| formula | space group | case | functional | remark | result | measured |
|---|---|---|---|---|---|---|
| CuAuO2 | P2_1/m, #11 | - | rev-vdW-DF2 | - | mean Cu–neighbor distance (2 nearest neighbors) 1.885 Å | - |
| CaTi2O4 | Cmcm, #63 | - | PBEsol | - | isotropic shear modulus μ (Hill approximation) 102.2 GPa; modulus of elasticity (Hill average) 261.4 GPa; polycrystalline Poisson's ratio ν (Hill average) 0.279; longitudinal acoustic velocity (polycrystalline average) 8.595 km/s; speed of sound (shear waves, polycrystal) 4.756 km/s; elastic Debye temperature θD 720.6 K | - |
| PtSiS | - | film with its surfaces parallel to the (100) planes, about 9 Å thick | MS-B86bl | - | E_vac − E_VBM 4.80 eV | - |
| Y2PdAuAl4 | Amm2, #38 | neutral v_Y (next to 10 Al, 2 Au, 3 Pd and 2 Y), 32-atom cell | AM05 | - | N(E) within ~0.4 eV of EF 0.406 states/eV per atom | - |
| zinc-blende CdS | F-43m, #216 | Be_Cd, 1 in 16 | PBEsol | - | a-axis length 5.757 Å; avg. dopant–NN distance (4 neighbors) 2.151 Å; change in average atomic volume -3.436 % | - |
| LaZn2In | Pmma, #51 | - | PBEsol | without LO-TO splitting | top zone-centre optical mode 206 cm^-1 | - |
| V10Mn | C2/m, #12 | - | HISS | - | N(E) within ~0.4 eV of EF 1.044 states/eV per atom | - |
| LaCo2 | P6/mmm, #191 | (11-20) surface plane, 9.7 Å film | PBEsol | - | magnetization M 0.64 μ_B/atom | - |
| DyPd2Sn | Fm-3m, #225 | Ga_Sn, 1 in 8 | r2SCAN | doubtful: the cells may be in different spin or electronic states, so their differences needn't come from the stated change | N(E) within ~0.4 eV of EF 1.273 states/eV per atom; spin polarization near the Fermi level -63.04 %; total spin magnetic moment of the cell 38.53 μ_B | - |
| Zr6FeBi2 | P31m, #157 | - | PBEsol | - | N(E) within ~0.4 eV of EF 0.977 states/eV per atom | - |
| Ca2Ir2Al | Immm, #71 | - | MS1 | - | N(E) within ~0.4 eV of EF 0.474 states/eV per atom | - |
| CuBiO3 | Pnma, #62 | - | PBEsol | - | lowest zone-center optical phonon frequency (negative if imaginary) 46.24 cm^-1 | - |
| La3RuSn | P21/m | - | PBEsol | - | a-axis length 5.927 Å; length of lattice vector b 7.235 Å; unit-cell edge length c 7.199 Å; mass per unit volume 7.485 g/cc; ⟨dNN⟩ 2.722 Å; ∠(a, c) of the conventional cell 113.8 deg | - |
| Pb4CdS5 | I4/m | (001) surface, 5.9 Å film | HISS | - | theoretical bandgap energy 2.75 eV | - |
| pseudo-hollandite TlCr5S8 | - | neutral v_Cr (site 3 of 3), 28-atom cell | PBEsol | not the ground state; doubtful: it relaxed to a cell whose proportions differ from the given one's by over 8% | total spin magnetic moment of the cell 24 μ_B; largest local magnetic moment (spin contribution) 2.623 μ_B | - |
| Rb2MgCl2I2 | I4/mmm, #139 | (1 0 0) surface plane, 10.2 Å film | HSE06 | - | γ_surf 0.16 J m-2 | - |
| SrCuO2 | Cmcm | - | r2SCAN | - | N(E) within ~0.4 eV of EF 0.171 states/eV per atom | - |
| Cd4Zn6TeS3Se6 | Pm | - | r2SCAN | - | V/N 24.6 Å^3/atom | - |
| wolframite-type NiMoO4 | - | Pd_Ni, 1 in 4 | HSE06 | doubtful: a missing or small moment may come from starting with too little spin, or none | theoretical largest spacing between adjacent energy levels near the Fermi level 1.363 eV; theoretical E_LUMO − E_HOMO 0.000 eV; total spin magnetic moment of the cell 6 μ_B | undoped NiMoO4 (P2/c): band gap = 1.7 eV (polycrystal, 295 K, optical reflectance edge) |
| ZrTaSi | P4/nmm | (100) surface, 5.7 Å film | LDA | - | N(E) within ~0.2 eV of EF 1.177 states/eV per atom | - |
| Zr3Co2PtAl3 | P-62m, #189 | (10-10) surface plane, 6.0 Å film | HSE03 | - | workfunction 3.51 eV | - |
| CoNiZn2 | Fm-3m, #225 | Fe_Ni, 1 in 8 | PBEsol | - | substitutional energy 0.84 eV | - |
| CaZn2TeO6 | R3 | - | PBEsol | - | K0 138 GPa | - |
| Cs2SrSnGeSe4 | Cm, #8 | - | revTPSS | - | CBM effective mass 0.41 m0 | - |
| SnGeSeTe | Pm, #6 | 2D sheet, 1 layer | HSE06@PBE | doubtful | electron affinity (EA) 3.23 eV | - |
| SrScHfPt2 | I-4m2 | (100) surface, 6.8 Å film | PBEsol | - | theoretical bandgap energy 0.00 eV | - |
| VZn2Ga | P4/mmm, #123 | - | HSE06 | - | V/N 13.9 Å^3/atom | - |
| In5GaSe3S3 | P3m1 | - | r2SCAN+rVV10 | doubtful: it includes the strain energy of another functional's geometry | E_f -0.68 eV/atom | - |
| Fe4CoPdNi2 | I4mm, #107 | - | PBEsol | - | speed of sound (shear waves, polycrystal) 3.124 km/s; elastic Debye temperature θD 462.2 K | - |
| HfAuAl | F-43m | neutral Hf interstitial, 48-atom cell, from the pure elements | MS1 | doubtful: it includes the strain energy of another functional's geometry | defect formation energy 1.86 eV | - |
| alpha-Bi2Se3 | - | vanadium replacing bismuth, 1 in 14 | HSE06 | - | total spin magnetic moment of the cell 2 μ_B; largest local magnetic moment (spin contribution) 2.037 μ_B | - |
| MnCoPtNi | Pmmm, #47 | Cu_Pt, 1 in 8 | r2SCAN | - | a-axis length 3.647 Å; length of lattice vector b 3.724 Å; unit-cell edge length c 3.757 Å; avg. dopant–NN distance (12 neighbors) 2.593 Å; change in average atomic volume -0.986 % | - |